Computed values

## hexagonal indium monotelluride (space group #194)
HSE06 results
calculated bandgap: 0.71 eV
measured: InTe (P63/mmc): band gap = 1.8 eV (film, 2 layers, scanning tunnelling spectroscopy)